First-principles data

rSCAN gives the (100) monoclinic AlGaO3 surface (film thickness 11.7 Å) an ionisation energy of 7.25 eV. PBE+rVV10L gives the (010) surface of TiPdSi2 [Pmn21] (17.2 Å film) (remark: doubtful: it includes the strain energy of another functional's geometry) a surface formation energy of 1.05 J/m². DFT (PBEsol) gives the (11-20) CuNi surface [P-6m2] (film thickness 7.4 Å) (remark: doubtful) an electronic density of states near the Fermi level (within about 0.2 eV) of 0.954 states/eV per atom and an electron spin polarization in an energy window around E_F of -55.86 %. r2SCAN+D3(BJ)-ATM+SOC predicts that I substituting for S (next to 3 Sb) in SbNbS4 [P-6m2] (1 in 16) (remark: doubtful: it includes the strain energy of another functional's geometry) has a substitution energy E_sub of -0.67 eV. PET-MAD-S 1.6+D3(BJ) (machine-learned potential) gives the (100) ScYN2 surface [P4/nmm] (film thickness 5.0 Å) a surface formation energy of 3.07 J/m². DFT (PBE) predicts that Sn2In3 [C2/m] has a minimum interatomic distance of 3.319 angstrom. PET-OMat-S (machine-learned potential) predicts that NiPdPtFe [Pmmm] has a bulk modulus K of 142 GPa. PBE+D3 gives Bi_{Te} in hexagonal ZnTe [P6_3mc] (1 out of 18) a calculated maximum bandgap in the neighbourhood of the Fermi energy of 1.058 eV and a calculated gap between the highest occupied and lowest unoccupied levels of 0.000 eV. Experiment gives ZnTe (P63mc) a band gap of 2.3 eV (nanostructure, micro-photoluminescence of single nanowires at room temperature). DFT (PBEsol) predicts that the (10-10) Al6SbAs5 surface [P31m] (film thickness 6.1 Å) has an ionisation energy of 5.28 eV. DFT (PBEsol) gives the (11-20) SnPbSSe surface [R3m] (film thickness 6.3 Å) a CBM depth below vacuum of 4.00 eV. MEAM (force field) predicts that the (10-10) surface of dhcp Co [P63/mmc] (8.6 Å film) has a surface formation energy of 1.99 J/m². When Co (phase not stated) is measured, the mean surface energy is 2.282 J/m² (high temperature, printed temperature unit doubtful). MS2 predicts that Fe_{V} in VNaKF6 [F-43m] (1 out of 4) (remark: doubtful: it includes the strain energy of another functional's geometry) has a substitution energy E_sub of 4.72 eV. DFT (PBE) gives SnMg2GeO6 [R3] a bulk modulus K of 148 GPa. DFT-LDA gives the (11-20) YNaAsBr surface [R3m] (film thickness 8.2 Å) a mean NN distance of 2.745 angstrom, a vertical distance between the film's topmost and bottommost nuclei of 6.582 angstrom and a minimum interatomic distance of 2.633 angstrom. DFT (PBE) gives the (001) MoTe2 surface [Pa-3] (film thickness 6.8 Å) (remark: doubtful: the cells may differ in a second way, such as a distortion that only some of them made, so their differences needn't come from the stated change) a workfunction of 4.32 eV. Experimentally, MoTe2 (2H, P63/mmc) has a work function of 4.8 eV ((001) face, 300 K, photoelectron spectroscopy). DFT (r2SCAN) gives Ge3C [P-4m2] a volume per atom of 16.9 Å^3/atom. DFT (PBE) gives Si_{Ga} (site 2 of 3) in Al3Ga3N5P [P3m1] (1 out of 9) a lattice parameter a of 3.260 angstrom, a cell length c of 16.20 angstrom, an average distance from the dopant site to its 4 nearest neighbors of 1.799 angstrom and a lattice volume change on a per-atom basis of -0.349 %. MACE-MPA-0 (machine-learned potential) predicts that the (010) PdPtSi2 surface [Pmn2_1] (film thickness 16.6 Å) has a surface formation energy of 1.48 J/m². WC gives the (001) surface of Li2AgSn2 [I41/amd] (5.0 Å film) an electronic density of states near the Fermi level (within about 0.2 eV) of 0.643 states/eV per atom. HSEsol gives the (11-20) CuPt-ordered GaInSb2 surface [R3m] (film thickness 11.4 Å) a CBM depth below vacuum of 4.00 eV. DFT (PBE) predicts that CdPbF4 [R-3m] (remark: doubtful) has a mean high-frequency relative permittivity of 3.142 and a directionally averaged long-wavelength refractive index of 1.773. DFT-LDA predicts that In3Al2As4P [P1] has an electron band mass of 0.04 m0. r2SCAN+rVV10 gives the (110) surface of CaCrO4 [I41/amd] (13.0 Å film) (remark: doubtful) a CBM depth below vacuum of 5.27 eV. r2SCAN+rVV10 gives B_{N} (next to 6 Zr) in Zr2Hf2CN3 [R3m] (1 out of 12) (remark: doubtful: it includes the strain energy of another functional's geometry) a substitution energy E_sub of 2.62 eV.